* ordered GaAs0.25Sb0.75 [Pmm2]: PBEsol energy of formation -0.15 eV/atom
* KGaGe [P63/mmc]: EV93 hole mass (harmonic mean over directions) 0.072 m_e
* Mg2AlIn3Se8 [R-3m]: HSE06 mean electron mass 0.34 m_e
* B1 GaN, uniaxial [001] strain of +2%: BEEF-vdW volume 9.8 Å³/atom; vs observed: unstrained GaN (P63mc): volume 11.52 Å³/atom (diffraction)
* ordered In0.5Al0.5S [Cm]: rVV10 lattice constant a 6.159 Å, lattice constant b 12.13 Å, lattice constant c 6.150 Å, density 3.406 g/cm³, mean distance to the nearest neighbour 2.436 Å, β of the conventional cell 119.1 °
* CaLa2Ir [R3m], at a pressure of 6 GPa: optB88-vdW volume 30.1 Å³/atom
* MnWB4 [Immm]: RPA@PBEsol (remark: doubtful: it includes the strain energy of another functional's geometry) energy of formation -0.16 eV/atom
* Zr2TiS3H3I3 [Cm]: rVV10 mean electron mass 1.22 m_e
* InGa3As4 [P-43m]: PBEsol energy of formation -0.27 eV/atom
* CoCu8 [I4/mmm]: EAM (force field) shear modulus (Hill average) 50.94 GPa, Young's modulus (Hill average) 135.7 GPa, elastic constant C11 222.6 GPa, elastic constant C12 63.10 GPa, elastic constant C13 116.8 GPa, elastic constant C33 169.1 GPa
* Ga2NSb [Pmc21], uniaxial [100] strain of -1.2%: LDA density of states within about 0.2 eV of the Fermi level 0.214 states/eV per atom
* BaSiF6 [Fm-3m]: vdW-DF-cx bulk modulus 50 GPa
* Cd2Hg2ZnSe5 [Cm], -1.5% (001) biaxial strain: Stillinger-Weber (force field) lowest optical phonon at the zone centre (negative if imaginary) 52.78 cm⁻¹
* L12 MnPt3 [Pm-3m], +1.6% (110) biaxial strain: PET-OMat-S (machine-learned potential) lowest optical phonon at the zone centre (negative if imaginary) 104.6 cm⁻¹
* RbLiBr2 [Immm]: DD-r2SCANH calculated band gap 7.30 eV
* HfCuP [P-6m2]: HISS+SOC (remark: without LO-TO splitting) top optical phonon 417 cm-1
* Ta2WMoP4 [P-6m2]: PBEsol+DMFT largest lasting moment of a d shell in the paramagnet 0.092 μB, largest instantaneous moment of a d shell 1.736 μB, mass enhancement of the quasiparticles 1.032
* AuGeAs2 [C2/m], +2% (100) biaxial strain: HSE06 calculated band gap 0.00 eV
* Ti2Ru3Al [Cmmm]: PBEsol volume 13.8 Å³/atom
* L12 Fe3Pt [Pm-3m], -2.4% biaxial strain in the (110) plane: r2SCAN+rVV10 net moment 2.31 μB/atom; vs observed: unstrained Fe0.75Pt0.25 (Pm-3m): saturation moment per atom 2.15 μB
* Na3Sr3Zn3BiAs2 [Imm2]: r2SCAN density 4.629 g/cm³, mean distance to the nearest neighbour 3.130 Å, lattice constant a 5.309 Å, lattice constant b 15.96 Å, lattice constant c 7.508 Å, mean distance from Bi to its 8 nearest neighbours 3.374 Å
* Ag2SnH6 [P-3m1]: PBEsol (remark: without LO-TO splitting) top optical phonon 1699 cm-1
* Ca2Au3 [P-3m1]: HSE06 energy of formation -0.55 eV/atom
* SrSnP2O8 [C2/m]: r2SCAN (remark: doubtful) hole mass (harmonic mean over directions) 2.057 m_e